First-principles data

ScPtSn in F-43m, (110) surface, 11.2 Å film
functional: HSE06
electronic density of states near the Fermi level (within about 0.2 eV): 0.371 states/eV per atom

ordered Cs0.5K1.5MgPb in Pm, No. 6
functional: r2SCAN
E_form: -0.23 eV/atom

Cr3PtN in R-3m
functional: PBEsol
remark: not the ground state; doubtful
electronic density of states near the Fermi level (within about 0.4 eV): 1.250 states/eV per atom

ordered Hf0.5Ti0.5Ga in P4/mmm, No. 123, Mo at the Hf position, substitution level 1/8
functional: r2SCAN
unit cell dimension a: 4.060 Å
lattice parameter c: 4.020 Å
doped-site bond distance d_avg, averaged over the 12 nearest neighbours: 2.803 Å
relative change in mean atomic volume: -1.346 %

Hf5Ti5Ge6 in Amm2
functional: r2SCAN
unit cell dimension a: 5.311 Å
b-axis lattice constant: 13.36 Å
lattice parameter c: 7.818 Å

LuSn2(001) slab in Cmcm, No. 63, 10.6 Å thick
functional: PET-MAD-S 1.6 (machine-learned potential)
specific surface energy: 1.01 J/m²

MgCdZnO3 in P6_3mc, No. 186, neutral O vacancy (next to 1 Mg and 3 Zn), supercell size: 48 atoms
functional: Hartree-Fock
calculated largest spacing between adjacent energy levels near the Fermi level: 6.249 eV
calculated HOMO-LUMO gap: 6.249 eV

La6PdIn2 in P-62m, No. 189
functional: r2SCAN
unit cell dimension a: 9.105 Å
lattice parameter c: 3.999 Å
crystal density: 6.763 g cm⁻³
mean nearest-neighbour (NN) spacing: 3.232 Å
average nearest-neighbor distance around Pd (CN = 6): 3.000 Å

PtAu3(110) slab in P4/mmm, No. 123, 4.1 Å thick
functional: r2SCAN
electronic density of states near the Fermi level (within about 0.2 eV): 0.625 states/eV per atom

Au3Ag in I4/mmm
functional: HSE06
remark: doubtful: it includes the strain energy of another functional's geometry
E_form: -0.04 eV/atom

ordered CdSe0.8Te0.2(100) slab in I-4, No. 82, 4.9 Å thick
functional: HSE03
calculated min. direct gap: 2.332 eV
expt.: CdSe0.8Te0.2 (alloy, P63mc): band gap 1.56 eV (film, optical absorption)

BaPdAg2In4 in R-3m, No. 166, Fe at the Pd position, substitution level 1/4
functional: r2SCAN+rVV10
energy of substitution: 1.78 eV

Ti2TaBi(110) slab in P4/mmm, No. 123, 7.4 Å thick
functional: PBEsol
electronic density of states near the Fermi level (within about 0.2 eV): 1.202 states/eV per atom

ScIrGa2(110) slab in Cmcm, No. 63, 3.8 Å thick
functional: r2SCAN
WF: 3.86 eV

post-perovskite MgGeO3(110) slab in Cmcm, No. 63, 8.1 Å thick
functional: HSE06
calculated min. direct gap: 3.787 eV
expt.: bulk MgGeO3 (Pbca): optical gap 5.68 eV (polycrystal, 295 K, diffuse reflectance)

CuAl6(001) slab in I4/mmm, No. 139, 13.4 Å thick
functional: PBEsol
remark: doubtful: the k-mesh, or the interpolation on it, may be too coarse
specific surface energy: 1.24 J/m²

CaRhGa3 in I4mm, (100) surface, 8.4 Å film
functional: HSE06
electronic density of states near the Fermi level (within about 0.2 eV): 0.420 states/eV per atom

ZrMoWO8 in Cc
functional: MS0
electron band mass: 2.02 m_e

Fe2Co2Al(0001) slab in R-3m, No. 166, 12.4 Å thick
functional: PBEsol
specific surface energy: 2.80 J/m²

NbAu4 in I4/mmm, No. 139
functional: PBEsol
compression modulus: 181 GPa

LaPt2Zn4 in P4_2/mnm, No. 136, neutral interstitial Ar, 28-site supercell, all Δμ = 0 relative to the elemental phases
functional: r2SCAN+SOC
remark: doubtful: it includes the strain energy of another functional's geometry
ΔEf: 5.48 eV

Cd2HgS2Te in I-4m2, No. 119
functional: HSE06
calculated min. direct gap: 0.973 eV
directionally averaged hole effective mass (harmonic mean): 0.234 m_e

L12 TaCo3 in Pm-3m, No. 221, Pt at the Ta position, substitution level 1/8
functional: PBEsol+DMFT
largest persistent d-electron local moment in the paramagnet: 0.327 Bohr magnetons
largest instantaneous d-electron local moment: 1.481 Bohr magnetons

Bi2SSeTe in Pm, No. 6
functional: PET-OMat-S+D3(BJ) (machine-learned potential)
E_form: -0.37 eV/atom